When orthorhombic MoB is calculated with DFT-r2SCAN, the net spin moment is 0.00 μ_B/atom.
We ran DFT-PBE on orthorhombic LaNi2Zn (Pnma, #62) and found that its net spin moment is 0.00 μ_B/atom.
When cubic TmNi4In (F-43m, #216) is calculated with DFT-PBEsol (remark: 4f moments left out), the net spin moment is 0.00 μ_B/atom.
Experiment gives BaCuSeF (P4/nmm) a band gap of 3.0 eV (optical measurement). We ran r2SCANh on tetragonal BaCuSeF (P4/nmm, #129) and found that its calculated energy gap is 2.44 eV.
We ran DFT-HSE06 on rhombohedral BeGaAsTe (R3m, #160) and found that its calculated minimum vertical gap between the valence and conduction bands is 1.58 eV.
When tetragonal Pb2TiO6 (P42/mnm, #136) is calculated with DFT-HSE06, the calculated minimum vertical gap between the valence and conduction bands is 2.31 eV.
When trigonal CsV(SO4)2 (P-3, #147) is calculated with DFT-r2SCAN, the heat of formation is -1.93 eV per atom.
When tetragonal Tl2ZnF4 (I4/mmm, #139) is calculated with DFT-HSE06, the heat of formation is -2.09 eV per atom.
When orthorhombic Rb2SiAs2 (Ibam, #72) is calculated with r2SCAN+rVV10, the calculated energy gap is 1.31 eV.
When Co4Mn5S8Cl2 (P-4m2) is calculated with r2SCAN+rVV10, the calculated energy gap is 0.98 eV.
We ran r2SCAN+rVV10 on RbVBr3 (P63/mmc) and found that its mass density is 4.28 g/cm3, its formation energy ΔEcp relative to the most competing phases is -37 meV/atom and its cohesive energy is 3.65 eV per atom.
We ran DFT-r2SCAN on rhombohedral Mn6Co11Ga15 (R-3m, #166) (remark: the magnetic order is undecided) and found that its highest magnetic moment on any atom is 3.83 μB, its net magnetization is 0.00 T, its absolute value of the spin polarization at EF is 0.0 % and its min(E_non-FM) − EFM is -12.4 meV per magnetic atom.
We ran DFT-r2SCAN on hexagonal MnSe (P63mc, #186) and found that its highest magnetic moment on any atom is 4.26 μB, its net magnetization is 0.00 T and its min(E_non-FM) − EFM is -122.8 meV per magnetic atom.
Experimentally, Mn2O3 (phase not stated) has a formation enthalpy of -956.88 kJ/mol (298 K). When post-perovskite Mn2O3 is calculated with r2SCAN+rVV10, the heat of formation is -2.05 eV per atom.
We ran DFT-HSE06 on cubic Cs2PtHg (Fm-3m, #225) and found that its calculated energy gap is 0.79 eV.
We ran DFT-r2SCAN on CuNi2Cl7 (P-3) and found that its volume is 23.0 Å^3/atom.
We ran DFT-r2SCAN on rhombohedral BaMgSe2 (R-3m, #166) and found that its volume is 27.9 Å^3/atom.
When Ra9Pr4W11O48 (P1) is calculated with DFT-r2SCAN, the heat of formation is -2.90 eV per atom.
We ran DFT-r2SCAN on tetragonal SrLa2Mg2Sn3 (P4/mmm, #123) and found that its net spin moment is 0.00 μ_B/atom.
When triclinic LiNiMn2F7 (P-1, #2) (transition: Curie) is calculated with r2SCAN+U fit to orders, Monte Carlo, the Curie temperature from exchange parameters fitted to energies of magnetic configurations is 41 K.
We ran DFT-HSE06 on Sr2PtGeO6 (Fm-3m) and found that its calculated minimum vertical gap between the valence and conduction bands is 0.98 eV.
We ran DFT-r2SCAN on trigonal Pt9B (P-31m, #162) and found that its net spin moment is 0.00 μ_B/atom.
Experiment gives Cu2OCl2 (Fddd) a density of 4080 kg/m³. When melanothallite (Cu2OCl2) is calculated with DFT-r2SCAN, the mass density is 4.03 g/cm3, the formation energy ΔEcp relative to the most competing phases is -1 meV/atom and the cohesive energy is 3.40 eV per atom.
When Tl2Lu3AsTe4 (R-3m) is calculated with r2SCAN+rVV10, the heat of formation is -1.25 eV per atom.
We ran rev-vdW-DF2 on GeBrCl (C2/m) and found that its volume is 28.4 Å^3/atom.
When rhombohedral Ta2FePtSn2 (R3m, #160) (spin-restricted) is calculated with DFT-r2SCAN, the volume is 18.8 Å^3/atom.
When tetragonal LuVGe (P4/nmm, #129) is calculated with DFT-r2SCAN, the volume is 18.3 Å^3/atom.
We ran the RPA on formation and cohesion (on PBEsol's orbitals) on tetragonal Zr2Zn (I4/mmm, #139) (remark: from hcp Zr) and found that its ΔEf^RPA is -0.19 eV per atom.
We ran PBEsol against the same mixture relaxed again on Li3DyS3 (Pm) (compare: mixture) and found that its ΔE vs. competing-phase mixture (PBEsol) is 45 meV/atom.
When orthorhombic TlMgCl3 (Pnma, #62) is calculated with r2SCAN+rVV10, the mass density is 4.59 g/cm3, the formation energy ΔEcp relative to the most competing phases is -19 meV/atom and the cohesive energy is 3.47 eV per atom.
In experiments on PbS (rocksalt, Fm-3m), the smallest direct gap is 0.41 eV (300 K). We ran G₀W₀@r2SCAN on orthorhombic PbS (Cmcm, #63) (start: r²SCAN) and found that its smallest direct energy gap from single-shot GW with r²SCAN orbitals and eigenvalues is 1.83 eV and its offset of the smallest direct gap above the band gap in G0W0 starting from r2SCAN is 0.06 eV.
We ran DFT-r2SCAN on Pa2Sc2ZrPt5 (Cmcm) and found that its volume is 20.3 Å^3/atom.